First-principles data

DFT (r2SCAN) gives Ba1 Fe1 O3 in R3m a volume of 13.0 Å3/atom. In experiments on it, the volume is 13.08 Å³/atom (293 K, diffraction).
DFT (r2SCAN) predicts that Ca1 Hf11 N16 Rb2 in C2/m has a volume of 15.1 Å3/atom.
optB86b-vdW predicts that 3R-Lu2CCl2 has a volume of 20.1 Å3/atom.
r²SCAN+rVV10 gives As2 Be1 Ca2 in Ibam a volume of 21.6 Å3/atom.